DFT results

| crystal | space group | system | functional | remark | calculated E_g [eV] | experiment |
|---|---|---|---|---|---|---|
| LiInO2 | I41/amd | - | PBE | - | 2.01 | band gap 4.0 eV (tetragonal, powder, UV-vis diffuse reflectance) |
| tetragonal Al2SbAs | P-4m2 | - | revPBE+D3(BJ) | - | 0.75 | - |
| TiPBr | P3m1 | - | HSE06 | - | 1.88 | - |
| beta-germanium nitride | P63/m | (0001)-oriented surface, t_film = 4.6 Å | HSE06 | - | 1.43 | - |
| monoclinic FePtSi2 | P21 | (001)-oriented surface, t_film = 9.3 Å | PBEsol | doubtful | 0.00 | - |
| cubic ScAl3N4 | P-43m | - | GW (G0W0@PBE) | - | 4.41 | - |
| orthorhombic MoCo2B4 | Immm | (001)-oriented surface, t_film = 6.2 Å | r2SCAN | - | 0.00 | - |
| cubic triiron aluminide (Fe3Al) | Fm-3m | - | PBEsol | - | 0.00 | band gap 0 eV (metallic, no gap) |
| monoclinic Sr3Ca2O5 | C2/m | - | LDA | - | 3.21 | - |
| monoclinic antimony phosphate (SbPO4) | P21/m | free-standing 2D crystal, 2L | LDA | - | 4.09 | - |
| trigonal Sr2CaHg3 | P-3m1 | - | PBE | - | 0.00 | - |
| beta-GaSe | P63/mmc | sheet, 3 layers | PBE+D3(BJ) | - | 1.29 | GaSe (P63/mmc): band gap 3.5 eV (film, doped, 1 layer, 77 K, scanning tunnelling spectroscopy) |
| monoclinic MgCd2Zn3O6 | Pm | - | PBE | - | 0.28 | - |
| SiO2 | Pna21 | (010) surface, 14.2 Å film | PBEsol | - | 3.65 | bulk SiO2 (phase not stated): band gap 9.0 eV (indirect) |
| orthorhombic SrCu2O3 | Cmmm | (100)-oriented surface, t_film = 3.9 Å | LDA | - | 0.00 | - |
| barium telluride (BaTe) | - | film with its surfaces parallel to the (110) planes, ~10 Å thick, outermost Ba replaced by Ca | HSE06@PBE | - | 2.43 | - |
| NiCu2 | I4/mmm | (001) surface, 10.6 Å film | PBE | - | 0.00 | - |
| rhombohedral Fe3Ni3O8 | R-3m | - | LDA (VWN) | doubtful | 0.00 | - |
| monoclinic YAl5N6 | P2/m | - | mBJ | - | 2.87 | - |
| rhombohedral InGaAsBi | R3m | (11-20)-oriented surface, t_film = 6.6 Å | HSE06+D4 | - | 0.52 | - |
| tetragonal Li2ClBr | P4/mmm | - | HSE06@PBE | - | 6.64 | - |
| monoclinic CdMg3ZnTe5 | Pm | - | HSE06 | - | 2.34 | - |
| chalcopyrite copper indium sulfide | I-42d | (110)-oriented surface, t_film = 7.9 Å | PBE | - | 0.68 | bulk CuInS2 (chalcopyrite, I-42d): band gap 1.55 eV (single crystal, 4.2 K, photoluminescence) |
| rhombohedral boron nitride | - | free-standing 2D crystal, 2L | PBE0@PBE | - | 6.39 | BN (R3m): optical gap 6.15 eV (film, 1 layer, 4 K, deep-UV reflectance contrast) |